* Zr$_2$S$_3$Se, sheet: DFT (PBEsol) calculated E$_g$^dir 0.730 eV
* WMoSe4 (P-3m1): GFN1-xTB (tight binding) calculated E$_g$^dir 1.228 eV; vs observed: WMoSe4 (alloy, P63/mmc): smallest direct gap = 1.56 eV (optical absorption at room temperature)
* ScYN2 (C2): r2SCAN+D3(BJ) calculated E$_g$^dir 1.000 eV
* InGa$_2$Al$_3$P$_6$ (Pm, No. 6), biaxially strained by +1.5% in the (010) plane, cell otherwise fixed: DFT (PBEsol) calculated E$_g$^dir 1.379 eV
* ZrO2 (P42/nmc), +3% shear strain between [001] and [100]: GW (G0W0@PBE) calculated E$_g$^dir 5.595 eV; vs observed: ZrO2 (tetragonal, P42/nmc): smallest direct gap = 5.87 eV (film, nanostructure, 5 nm layers in Al2O3 nanolaminate, Al2O3 absorption subtracted, optical transmission and reflection)
* chalcopyrite CuGaTe2 (I-42d), +1.6% biaxial strain in the (001) plane, other dimensions held: PBE0 calculated E$_g$^dir 1.579 eV; vs observed: unstrained CuGaTe2 (chalcopyrite, I-42d): band gap = 1.23 eV
* Hf2GeSiO8 (Pm), +3% shear strain between [001] and [010]: DFT (PBEsol) calculated E$_g$^dir 2.557 eV
* LiTl$_2$InF$_6$ (Fm$\bar{3}$m, No. 225): DFT (r2SCAN) calculated E$_g$^dir 4.545 eV
* HfZrO4 (Pc), -0.8% biaxial strain in the (001) plane: DFT (PBEsol) calculated E$_g$^dir 4.185 eV
* rutile GeO$_2$, biaxially strained by +1% in the (001) plane, cell otherwise fixed: GW (G0W0@PBE) calculated E$_g$^dir 3.354 eV; vs observed: unstrained GeO2 (rutile, P42/mnm): band gap = 4.68 eV (10 K, optical absorption)
* ZnSnN$_2$ (P2$_1$/c, No. 14): LAK calculated E$_g$^dir 0.765 eV
* SnGeSi$_2$O$_8$ (C2, No. 5), (100) biaxial strain, ε = -2.4%: HSE06@PBE calculated E$_g$^dir 5.122 eV